Computed values

Formula & Space group & System & Theory & Energy of formation [eV/atom] & experimental value \\
\hline
Na$_2$CaO$_2$ & P-3m1 & - & HSE06+D3 & -2.05 & - \\
BaGaSbO & Pmn2$_1$ & ISPIN = 1 & r2SCAN & -1.59 & - \\
BaAg$_2$P$_4$ & Fddd & - & r2SCAN+rVV10 & -0.36 & - \\
CsAsTeO$_6$ & P312 & - & r2SCAN & -1.40 & - \\
CaAc2ThAs4 & P4/mmm & - & r2SCAN & -1.60 & - \\
Bi$_2$Se$_3$ & C2/m & - & r2SCAN+rVV10 & -0.38 & Bi2Se3 (R-3m): formation enthalpy -33.5 kcal/mol (298 K, high-temperature calorimetry) \\
CsFe$_2$P$_2$ & I4/mmm & - & r2SCAN+rVV10 & -0.49 & - \\
ThIrSi & P63/mmc & - & PBEsol & -0.99 & - \\
CaRhH3 & Cmcm & - & r2SCAN & -0.50 & - \\
NaBa2N & P-3m1 & - & r2SCAN & -0.44 & - \\
CaAl$_2$Ge$_2$ & P-3m1 & - & r2SCAN & -0.48 & - \\
Li$_2$Sb & P-62m & - & PBEsol & -0.59 & - \\
CdZn(SCN)$_4$ & P1 & - & r2SCAN & 0.05 & - \\
NbVO$_5$ & P2$_1$/m & - & r2SCAN+D4 & -2.69 & - \\
AgMoO$_2$(AsO$_4$) & Pca2$_1$ & - & r2SCANh & -1.42 & - \\
LuAl & Pnma & - & r2SCAN+rVV10 & -0.39 & - \\
Re$_3$Ni & P6$_3$/mmc & - & r2SCAN & -0.12 & - \\
HfTaSb & I4/mmm & - & r2SCAN & -0.41 & - \\
YRh$_2$Ge$_2$ & I4/mmm & - & r2SCAN & -0.96 & - \\
rocksalt ScP & Fm-3m & - & r2SCAN & -1.69 & formation enthalpy -343 kJ/mol (298 K, Knudsen effusion at 1767-2209 K) \\
ScAl$_3$O$_6$ & P1 & - & r2SCAN & -3.30 & - \\
RbNaCrO$_4$ & Cmcm & - & r2SCAN+rVV10 & -2.10 & - \\
CaGa$_2$Se$_2$Br$_2$ & P3m1 & - & rev-vdW-DF2 & -1.19 & - \\
AgB$_2$ & P-6m2 & - & PBEsol & 0.62 & - \\